First-principles data

With r2SCAN meta-GGA, we obtain for NaMgAs [P4/nmm, tetragonal] (-1.5% uniaxial deformation along [100]) (remark: without LO-TO splitting) a highest zone-center phonon of 320 cm⁻¹.

With DFT-LDA, we obtain for ordered PbSiSe1.5Te1.5 [Cm, monoclinic] a formation energy of -0.1 eV per atom.

Calculations on InGa2P3 [I-4m2, tetragonal] (using the InGa2As3 cell parameters) with r2SCAN meta-GGA yield a calculated band gap of 0.9 eV.

With r2SCAN meta-GGA, we obtain for TiMo [Pm-3m] a density of states within about 0.2 eV of the Fermi level of 1.570 states/eV per atom and a mean Fermi velocity of 4.637 10⁵ m/s.

With PBE+D3(BJ), we obtain for Na3CuH4O4 [Cm, monoclinic] (remark: doubtful: it includes the strain energy of another functional's geometry) a formation energy of -1.1 eV per atom.

Calculations on NbW3Se8 [Pmm2, orthorhombic] (-1% uniaxial deformation along [100]) with r2SCAN+D3(BJ) yield a lattice constant a of 3.306 Å, a lattice constant b of 12.96 Å, a lattice constant c of 5.799 Å, a density of 8.533 g/cm³, a mean distance to the nearest neighbour of 2.534 Å and a shortest distance from Se to its first shell of neighbours of 2.525 Å.

Calculations on Sn2NTe [Pmm2, orthorhombic] with DFT (PBEsol) yield a calculated band gap of 0.0 eV.

Calculations on Na2O [Fm-3m] (+2.4% uniaxial strain along [111]) with DFT (PBE) yield a lowest optical phonon at the zone centre (negative if imaginary) of 228.4 cm⁻¹, a mean electronic relative permittivity of 3.268 and a long-wavelength refractive index (mean over directions) of 1.808.

Calculations on TaSiC2 [P63mc] with DFT (PBE) yield a volume of 12 Å³ per atom.

With DFT (PBEsol), we obtain for ordered AlP0.25As0.75 [Pmm2, orthorhombic] (under biaxial strain of +3% in the (001) plane) a calculated smallest direct gap of 1.027 eV.

With r2SCAN meta-GGA, we obtain for CuS2 [Pa-3, cubic] (-3% [111] uniaxial strain, lateral dimensions fixed) a mean distance to the nearest neighbour of 2.143 Å, a shortest distance from Cu to its first shell of neighbours of 2.413 Å and a longest distance from Cu to its first shell of neighbours of 2.441 Å.

With PBE+U, we obtain for BaFe2Ga2O7 [C2/c, monoclinic] a lattice constant a of 13.97 Å, a lattice constant b of 9.602 Å, a lattice constant c of 5.890 Å and a β of the conventional cell of 105.0 °.

Calculations on LaAlO3 [Imma, orthorhombic] with DFT (PBE) yield a volume of 11 Å³ per atom. In the lab, LaAlO3 (Pm-3m) shows a volume of 11.11 Å³/atom (diffraction).

Calculations on Mg2SbS2 [P63/mmc, hexagonal] with PBE+D3(BJ) yield a volume of 23 Å³ per atom.

Calculations on Cs2VCl3Br3 [R3m] (at 3 GPa) with DFT (PBEsol) yield a lattice constant a of 6.973 Å, a lattice constant c of 16.98 Å, a density of 4.618 g/cm³, a mean distance to the nearest neighbour of 2.605 Å and a mean distance from the V site to its 6 nearest neighbours of 2.370 Å.

With DFT-LDA, we obtain for a sheet of SbCl3 (remark: doubtful) a hole mass (harmonic mean over directions) of 3.342 m_e.

With PBE+D3(BJ), we obtain for BeZnSeTe [Pmm2, orthorhombic] (under biaxial strain of +1.2% in the (100) plane) a volume of 23 Å³ per atom.

Calculations on MnP-type PdGe with DFT (PBE) yield a longest distance from Pd to its first shell of neighbours of 3.034 Å.

With DFT (PBEsol), we obtain for ScGaAl2N4 [Cm] (at 5 GPa) a hole mass (harmonic mean over directions) of 1.613 m_e.

Calculations on ZnGeAl [P4mm] with PET-MAD-S 1.6 (machine-learned potential) yield a lowest optical phonon at the zone centre (negative if imaginary) of 32.26 cm⁻¹.

Calculations on ordered RuCl2.5Br0.5 [Amm2, orthorhombic] (under biaxial strain of -1.5% in the (001) plane) with rev-vdW-DF2 (remark: doubtful) yield an energy relative to the unstrained cell of 2.551 meV/atom.

With PET-OMat-S (machine-learned potential), we obtain for Co2PtNi2 [R-3m, rhombohedral] a formation energy of 0.0 eV per atom.

With PET-OMAD-S (machine-learned potential), we obtain for tetragonal BaTiO3 [P4mm] a volume of 13 Å³ per atom. When it is measured, the volume is 12.85 Å³/atom (diffraction).

Calculations on B1 BeTe with GFN1-xTB (tight binding) yield an energy relative to the zinc blende structure of 719.2 meV/atom.